First-principles data

* VCoSi (F-43m, no. 216), +3% uniaxial strain along [001]: GGA-PBE energy relative to the unstrained cell 8.473 meV/atom, uniaxial stress, positive in tension 6.795 GPa
* antifluorite Li2Se, +1% biaxial strain in the (110) plane: r²SCAN calculated smallest direct gap 3.924 eV
* CdHgZn3S5 (R3m, no. 160): MS2 calculated band gap 1.04 eV
* Li6Fe5CoO12 (C2/m, no. 12): r²SCAN largest spin moment on one atom 4.110 μB
* ZrTiGe2 (P-6m2, no. 187), started as P-6m2: GGA-PBE volume 19.1 Å³ per atom
* InSbSe3 (R3m, no. 160): mBJ calculated band gap 0.86 eV; vs expt.: InSbSe3 (Pnma): band gap = 0.92 eV (optical measurement)
* L12 Ni3Pt: GGA-PBE magnetic moment 0.59 μB per atom; vs expt.: saturation moment per atom = 0.38 μB (Cu3Au type (L1_2), ordered, annealed, ordered; extrapolated to 0 K)
* Cs2ClBr (P4mm): r²SCAN calculated band gap 5.02 eV
* RuCoNiSi6 (Imm2): DFT-LDA lattice constant a 3.770 Å, lattice constant b 5.505 Å, lattice constant c 11.43 Å, density 5.420 g/cm³, mean distance to the nearest neighbour 2.308 Å
* Sn2S3Te (P3m1): SevenNet-0 (machine-learned potential) (remark: doubtful: it includes the strain energy of another functional's geometry) formation energy -0.29 eV per atom
* PtAgCuAl (Pmmm, no. 47), -0.5% uniaxial strain along [010]: r²SCAN lattice constant a 3.585 Å, lattice constant b 3.868 Å, lattice constant c 4.154 Å, density 11.34 g/cm³, mean distance to the nearest neighbour 2.637 Å, shortest distance from Cu to its first shell of neighbours 2.637 Å
* MgSnZn2O4 (P-42m, no. 111), +0.8% uniaxial strain along [001]: GGA-PBE calculated band gap 0.78 eV
* Pd6Ge2Si (P-6, no. 174): RPBE (remark: doubtful: it includes the strain energy of another functional's geometry) formation energy -0.54 eV per atom
* VSnS4 (P3m1, no. 156): PBE+D3(BJ) volume 19.8 Å³ per atom
* HfZrSe2Te2 (Pm), -1% uniaxial strain along [010]: PBE+D3(BJ) longest distance from Zr to its first shell of neighbours 2.900 Å, mean transverse strain 0.179 %
* Ru2Co4InAl (R-3m): SCAN calculated band gap 0.00 eV
* BaSrNiSbO6 (F-43m, no. 216): GGA-PBEsol (remark: doubtful) density of states within about 0.2 eV of the Fermi level 0.180 states/eV per atom
* MoRu (P-6m2, no. 187), -1.2% biaxial strain in the (0001) plane: GGA-PBE volume 14.6 Å³ per atom
* Pb3Zn2S3Se2 (Cm, no. 8): GGA-PBE (remark: doubtful: it includes the strain energy of another functional's geometry) formation energy -0.55 eV per atom
* LaYAl2O6 (P-3m1, no. 164): MACE-MPA-0 (machine-learned potential) (remark: without LO-TO splitting) highest zone-center phonon 840 cm⁻¹
* TaWSe4 (Pmmn, no. 59), +2% uniaxial strain along [001]: PBE+D3(BJ) (remark: doubtful) density of states within about 0.4 eV of the Fermi level 0.456 states/eV per atom
* TaCrTiC (P-3m1, no. 164), at 15 GPa: PET-OMat-S (machine-learned potential) volume 12.5 Å³ per atom
* ScBiFe2O6 (C2/m, no. 12): GGA-PBEsol magnetic moment 0.39 μB per atom
* PbS, sheet: HSE calculated band gap 2.81 eV
* Cu2Al2SSe3 (C2, no. 5): r²SCAN (remark: doubtful: it includes the strain energy of another functional's geometry) formation energy -0.81 eV per atom
* VB2 (P63/mmc, no. 194): r²SCAN formation energy -0.67 eV per atom; vs expt.: VB2 (P6/mmm): formation enthalpy = -212 kJ/mol (at 298 K, by solute-solvent drop calorimetry)
* K3Cu3As2 (R-3m, no. 166), -1.5% biaxial strain in the (0001) plane: GGA-PBE volume 25.0 Å³ per atom
* AlBN2 (R3m, no. 160), -1% biaxial strain in the (0001) plane: PET-MAD-S 1.6 (machine-learned potential) lowest optical phonon at the zone centre (negative if imaginary) 317.8 cm⁻¹
* AlGaP2S8 (C2, no. 5): MACE-MPA-0+D3(BJ) (machine-learned potential) (remark: without LO-TO splitting) highest zone-center phonon 529 cm⁻¹
* Mo4SeTe7 (P3m1, no. 156), +1% biaxial strain in the (0001) plane: GGA-PBE (remark: doubtful) electron effective mass 0.79 electron masses
* HfMoN2 (P-3m1, no. 164): rSCAN mean Fermi velocity 3.872 10⁵ m/s
* RbZn2BO3F2 (R32, no. 155): SevenNet-l3i5 (machine-learned potential) bulk modulus 27 GPa